Calculated properties

tetragonal ordered Ba0.6875Sr0.25Ca0.0625O (I4/mmm) / r2SCAN0 / ΔHf -2.78 eV per atom
Hf3Ni4As4 (Pm) / r2SCAN+rVV10 / incompressibility 155 GPa
monoclinic HfVO4 (P2/c) / harmonic phonons (r2SCAN+U, with PBEsol+U's Born charges) / r2SCAN+U frequency of the lowest zone-center optical mode (imaginary reported as negative) 116 cm⁻¹ / r2SCAN+U wavenumber of the highest optical mode at Γ excluding the non-analytical term 792 cm⁻¹ / lowest phonon frequency at cell-doubling wave vectors (r2SCAN+U, negative if imaginary) 82 cm⁻¹ / wavenumber of the largest imaginary mode at the r²SCAN+U level (written as negative, 0 if absent) 0 cm⁻¹ / highest lattice vibrational frequency from r2SCAN with a Hubbard U correction 861 cm⁻¹ / average phonon frequency (r2SCAN+U) 395 cm⁻¹
tetragonal ZrAuGa2 (P4/mmm) / PBEsol / total magnetic moment per atom 0.00 μB per atom
trigonal Pb2Sb2Te5 (P-3m1) / r2SCAN+rVV10 / shear modulus 22 GPa / elastic modulus 56 GPa
(011)-oriented orthorhombic KCuZrSe3 surface (Cmcm) / r²SCAN / surface formation energy 0.39 J/m2
tetragonal ordered Hg0.5Cd0.25Zn0.25S (I-42m) / HSE06 / computed band-gap energy 1.37 eV
rhombohedral Sr7ZrSi6O21 (R-3) / PBEsol ΔSCF, scaled to measurement / estimated energy of the first Ce³⁺ 4f–5d absorption band 3.90 eV